{"formula": "PtCuNi2Al4", "sg": "No. 38", "xc": "MACE-MPA-0 (machine-learned potential)", "remark": "doubtful: it relaxed to a cell whose proportions differ from the given one's by over 8%; without LO-TO splitting", "highest-frequency Γ mode without LO–TO splitting [cm⁻¹]": 359}
{"formula": "HfTa2SiC4", "sg": "No. 156", "xc": "HISS", "remark": "without LO-TO splitting", "highest-frequency Γ mode without LO–TO splitting [cm⁻¹]": 755}
{"formula": "In2GeTe4", "sg": "No. 119", "xc": "PET-MAD-S 1.6 (machine-learned potential)", "remark": "without LO-TO splitting", "highest-frequency Γ mode without LO–TO splitting [cm⁻¹]": 170}
{"formula": "Mn5Mo2", "sg": "No. 139", "xc": "PBEsol", "remark": "doubtful; without LO-TO splitting", "highest-frequency Γ mode without LO–TO splitting [cm⁻¹]": 283}
{"formula": "CaLaPTe", "sg": "No. 160", "xc": "SG4", "remark": "without LO-TO splitting", "highest-frequency Γ mode without LO–TO splitting [cm⁻¹]": 236}
{"formula": "Sr2PdH4", "sg": "No. 139", "xc": "PBEsol", "remark": "without LO-TO splitting", "highest-frequency Γ mode without LO–TO splitting [cm⁻¹]": 1766}
{"formula": "ordered Cd0.6Hg0.4S", "sg": "No. 44", "xc": "PET-OMAD-S (machine-learned potential)", "remark": "without LO-TO splitting", "highest-frequency Γ mode without LO–TO splitting [cm⁻¹]": 284}
{"formula": "Ir5Ge", "sg": "C2/m", "xc": "PET-MAD-S 1.6 (machine-learned potential)", "remark": "without LO-TO splitting", "highest-frequency Γ mode without LO–TO splitting [cm⁻¹]": 201}
{"formula": "C8H12O4", "sg": "P-1", "case": "at 8 GPa", "xc": "HSE06+D3(BJ)", "remark": "without LO-TO splitting", "highest-frequency Γ mode without LO–TO splitting [cm⁻¹]": 3666}
{"formula": "BaMnP", "sg": "No. 129", "xc": "SevenNet-0 (machine-learned potential)", "remark": "without LO-TO splitting", "highest-frequency Γ mode without LO–TO splitting [cm⁻¹]": 321}
{"formula": "MnNi3Se2S2", "sg": "No. 35", "xc": "SevenNet-l3i5 (machine-learned potential)", "remark": "without LO-TO splitting", "highest-frequency Γ mode without LO–TO splitting [cm⁻¹]": 363}
{"formula": "C2H6N10O2", "sg": "P-1", "case": "at 2 GPa", "xc": "PET-OMat-S+D3(BJ) (machine-learned potential)", "remark": "without LO-TO splitting", "highest-frequency Γ mode without LO–TO splitting [cm⁻¹]": 2987}
{"formula": "lead scandium tantalate", "sg": "No. 123", "xc": "SevenNet-0+D3(BJ) (machine-learned potential)", "remark": "without LO-TO splitting", "highest-frequency Γ mode without LO–TO splitting [cm⁻¹]": 756, "measured": "Pb2ScTaO6 (Fm-3m): highest zone-centre phonon 823 cm⁻¹ (single crystal, Raman scattering)"}
{"formula": "MgIr2Se6", "sg": "No. 65", "xc": "MACE-MPA-0 (machine-learned potential)", "remark": "without LO-TO splitting", "highest-frequency Γ mode without LO–TO splitting [cm⁻¹]": 296}
{"formula": "NaTiHfTe4", "sg": "No. 8", "xc": "SevenNet-0 (machine-learned potential)", "remark": "without LO-TO splitting", "highest-frequency Γ mode without LO–TO splitting [cm⁻¹]": 182}
{"formula": "NbSiC2", "sg": "R3m", "xc": "PET-OMat-S (machine-learned potential)", "remark": "without LO-TO splitting", "highest-frequency Γ mode without LO–TO splitting [cm⁻¹]": 703}